* RhPdSi (F-43m): DFT (r2SCAN) surface energy weighted by Wulff facet area fractions 1.73 J/m², Wulff area fraction of the main facet family 53 %, flatness of the equilibrium crystal habit 1, elongation of the Wulff shape 1, equilibrium morphology sphericity 0.94, energy of formation for a particle 5 nanometres in size -0.551 eV per atom
* Y3Ni8Ge8(103) surface (No. 139), non-spin-polarized: DFT (r2SCAN) E_surf 1.4 J/m²
* Pt3CuAg5 (No. 63): r2SCAN+rVV10 magnetic moment 0.0 μ_B/atom
* Mg4Co7Ge (Amm2): DFT (r2SCAN) maximum local magnetic moment 1.85 Bohr magnetons, saturation magnetic polarisation J_s 0.79 T, absolute spin polarisation at the Fermi level 48 %, lowest energy among non-FM spin configurations, referenced to FM 43 meV per magnetic atom
* SrCa3P2I2(02-27) surface (No. 166): DFT (r2SCAN) E_surf 0.4 J/m²
* Cs3CuWSeS4 (No. 11): r2SCAN+rVV10 shear modulus G 5 GPa, modulus of elasticity in tension 13 GPa
* ZnPdF6 (R-3): r2SCAN+rVV10 calculated electronic band gap 2.2 eV
* HgInPSe (R3m): the study of doping limits (r2SCAN+rVV10, against HSE06's band edges) VBM-referenced Fermi energy at the hole-doping limit 0.95 eV
* Mg3SnN (No. 221): DFT (r2SCAN) magnetic moment 0.0 μ_B/atom
* TaW2 (No. 63): DFT (r2SCAN) volume per atom 16 Å³/atom
* La4CrTiRu2O12 (No. 14): DFT (r2SCAN) (remark: the magnetic order is undecided) maximum local magnetic moment 2.31 Bohr magnetons, saturation magnetic polarisation J_s 0.00 T, lowest energy among non-FM spin configurations, referenced to FM -11.6 meV per magnetic atom
* TiNi2Cu (No. 194): DFT (r2SCAN) shear modulus G 40 GPa, modulus of elasticity in tension 110 GPa
* LaPaO4 (No. 141): hybrid DFT (HSE06) calculated electronic band gap 4.6 eV
* In14AlSb3As12 (No. 82), start: HSE06: GW (G0W0 from HSE06) calculated electronic band gap 0.5 eV
* GaHfO3 (No. 162): DFT (r2SCAN) calculated electronic band gap 3.0 eV
* NaSc5Ir4Au2 (No. 123): DFT (r2SCAN) volume per atom 18 Å³/atom
* PbCo7F16 (No. 97): r2SCAN+U ΔH_f -2.3 eV per atom
* Ca7GeTe8F48 (No. 44): DFT (r2SCAN) ΔH_f -2.8 eV per atom
* NaAgSnTe2(011) surface (No. 62): r2SCAN+rVV10 E_surf 0.4 J/m²
* As4O6 (I-43m): r2SCAN+rVV10 K_0 7 GPa; vs experiment: As4O6 (P21/c): bulk modulus = 15.4 GPa (fitted together with its high-pressure forms, by compression)
* Sr32O31 (No. 10): DFT (r2SCAN) ΔH_f -2.9 eV per atom
* La4Pt6O19(0001) surface (No. 164): DFT (r2SCAN) E_surf 0.7 J/m²
* barium nickel trioxide (No. 166): r2SCAN+U volume per atom 13 Å³/atom; vs experiment: BaNiO3 (P63mc): volume = 13.20 Å³/atom (diffraction)
* Ca7BeMn8Te8O48 (No. 1): r2SCAN+U (remark: the magnetic order is undecided) magnetic moment 0.2 μ_B/atom
* YPdCu4 (F-43m), (311) surface: DFT (r2SCAN) E_surf 1.5 J/m²
* Mg4Rh2AgAuSb4 (I-4): r2SCAN+rVV10 K_0 88 GPa
* TiV5W3Ag (No. 67): DFT (r2SCAN) mass density 10.82 g/cm^3, energy above the lowest-energy combination of other phases 52 meV per atom, cohesive energy (E_coh) 5.49 eV per atom, electronic DOS g(E_F) 0.98 per eV per atom
* RbGdSi(CN2)4 (I-4): r2SCAN+rVV10 shear modulus G 16 GPa, modulus of elasticity in tension 41 GPa
* NbPd2Pt (No. 139): DFT (r2SCAN) magnetic moment 0.0 μ_B/atom
* Bi12MoSb11Te36 (No. 1): hybrid DFT (HSE06) calculated electronic band gap 0.6 eV
* Li7BiS2 (I41md), neutral S vacancy, S-rich: r2SCAN+rVV10 defect formation energy 4.8 eV
* MgCr4Pd5Pt2 (No. 123): hybrid DFT (HSE06) calculated electronic band gap 0.0 eV